DFT results

* Mn2Pd4As in I4/mmm, #139: DFT (r2SCAN) formation energy -0.44 eV/atom
* NaSbTeO6 in Imma, #74: DFT (r2SCAN) formation energy -1.43 eV/atom
* Ba2NH in R-3m: r2SCANh formation energy -0.66 eV/atom
* LiPd3H2 in Cmmm: DFT (r2SCAN) formation energy -0.28 eV/atom
* Pt3Ge in I4/mcm: DFT (r2SCAN) formation energy -0.31 eV/atom
* cotunnite-type CaCl2 in Pnma: hybrid DFT (HSE06) formation energy -2.50 eV/atom [expt.: CaCl2 (Pnnm): formation enthalpy -795.8 kJ/mol]
* MoPTe in P63/mmc, #194: r2SCAN+D4 formation energy -0.44 eV/atom
* Ca3Ru(CN)4 in P-1, #2: r2SCAN+rVV10 formation energy -0.64 eV/atom
* NbReO6 in C2: r2SCAN+rVV10 formation energy -2.12 eV/atom
* RbBiS2 in R-3m, #166: DFT (r2SCAN) formation energy -0.91 eV/atom
* AuSnSb7 in P3m1, #156: DFT (r2SCAN) formation energy 0.01 eV/atom
* BaMg4SiSb2 in R-3m: DFT (r2SCAN) formation energy -0.66 eV/atom
* LiBH4 in F-43m: r2SCAN+rVV10 formation energy -0.31 eV/atom [expt.: LiBH4 (Pnma): formation enthalpy -184 kJ/mol (298 K)]
* KCaI3 in Pnma, #62: r2SCAN+rVV10 formation energy -1.79 eV/atom
* PdCl2 in C2/c, #15: r2SCAN+rVV10 formation energy -0.68 eV/atom [expt.: PdCl2 (hexagonal): formation enthalpy -173.2 kJ/mol (298 K)]
* KHf3Bi5 in P6/mmm, #191, no spin: r2SCAN+rVV10 formation energy -0.27 eV/atom
* KF3 in Pnnm, #58: DFT (r2SCAN) formation energy -1.56 eV/atom
* TiRh8Cu3Sn4 in Pm-3m, #221: DFT (r2SCAN) formation energy -0.48 eV/atom
* Pd3Bi2S2 in C2/m: r2SCAN+rVV10 formation energy -0.39 eV/atom
* Hg3Ta2O2F8 in C2/m, #12: r2SCAN+rVV10 formation energy -2.63 eV/atom
* Pd2PtH2 in I4/mmm, #139: DFT (r2SCAN) formation energy -0.03 eV/atom
* Ge2As2Te in Cc: r2SCAN+D4 formation energy -0.01 eV/atom
* AcTaO4 in Cmc21, #36, no spin: DFT (r2SCAN) formation energy -3.53 eV/atom
* Lu5Si3 in P63/mcm, #193: DFT (r2SCAN) formation energy -0.76 eV/atom
* TlAs2O6 in P-31m, #162: DFT (r2SCAN) formation energy -1.18 eV/atom
* NaCoBeH6 in P3m1, #156: DFT (PBEsol) formation energy -0.21 eV/atom
* Cs2RbYCl6 in Fm-3m: r2SCAN+rVV10 formation energy -2.51 eV/atom
* Sr5Si3 in I4/mcm, #140: DFT (r2SCAN) formation energy -0.48 eV/atom [expt.: formation enthalpy -350 kJ/mol (powder, 298 K, Knudsen effusion mass spectrometry and weight loss)]
* GaAl(BO3)2 in R-3, #148: DFT (r2SCAN) formation energy -2.65 eV/atom
* PaOsSn in P-62m, #189: DFT (r2SCAN) formation energy -0.45 eV/atom
* Tl2Ba3I8 in C2: DFT (r2SCAN) formation energy -1.66 eV/atom
* Sb2PoTe2 in R-3m: r2SCAN+rVV10 formation energy -0.08 eV/atom